Simulation summary

HISS predicts that Ge<sub>2</sub>STe (010) [P2<sub>1</sub>/m] (8.0 Å thick) (remark: doubtful: it includes the strain energy of another functional's geometry) has a surface formation energy of 0.2 J m⁻².
MVS predicts that a 2D form of ScSbSe<sub>2</sub>Te (remark: doubtful) has an E<sub>vac</sub> − E<sub>CBM</sub> of 3.8 eV.
rVV10 predicts that a neutral native Se interstitial in Pt<sub>4</sub>HfSe<sub>10</sub> [P-3m1] (cell size N<sub>atoms</sub> = 45) has a DOS within ~0.4 eV of E<sub>F</sub> of 0.255 states/eV per atom.
DD-r²SCANH gives AgNCO [Cmcm] a calculated largest energy gap near the Fermi level of 4.251 eV and a calculated ε(lowest unoccupied) − ε(highest occupied) of 4.251 eV. Experiment gives AgNCO (Cmcm) an optical gap of 4.0 eV (optical).
PBEsol gives SnSi<sub>3</sub>O<sub>8</sub> [Immm] an average high-frequency dielectric constant of 3.732 and a zero-frequency electronic refractive index (directional average) of 1.932.
r²SCAN gives a (11-20) film of BaLa3 (about 11 Å thick) a work function of 2.6 eV.
LDA gives a neutral vacancy on the Ti sublattice (site 5 of 5) in Ir<sub>3</sub>Ti<sub>4</sub> [P-1] (28-site supercell, μ_Ti at the Ti-rich limit) (remark: doubtful: it includes the strain energy of another functional's geometry) an energy of formation of 3.3 eV.
HSE06 gives the (100) surface of NaFeF3 [Pnma] (8.5 Å film) a surface formation energy of 0.5 J m⁻².
AM05 predicts that Cl substituting for O (site 3 of 3) in La2CrO6 [C2/c] (1 in 24) has a net magnetic moment of the simulation cell (spin only) of 0.999 Bohr magnetons and a largest local magnetic moment (spin contribution) of 0.735 Bohr magnetons.
HSE06 gives Ga<sub>6</sub>Mn<sub>5</sub> (001) [Immm] (17.7 Å thick) (remark: doubtful: it includes the strain energy of another functional's geometry) a surface formation energy of 0.7 J m⁻².
optB86b-vdW gives CeCuOS [P4/nmm] a DOS within ~0.2 eV of E<sub>F</sub> of 1.454 states/eV per atom, a degree of spin polarisation around E<sub>F</sub> of 95.76 % and a largest local magnetic moment (spin contribution) of 0.873 Bohr magnetons.
HSE06 predicts that strontium titanium oxide (11-20) [R-3] (10.7 Å thick) has an E<sub>vac</sub> − E<sub>CBM</sub> of 1.5 eV. As measured, SrTiO3 (Pm-3m) has an electron affinity of 3.9 eV.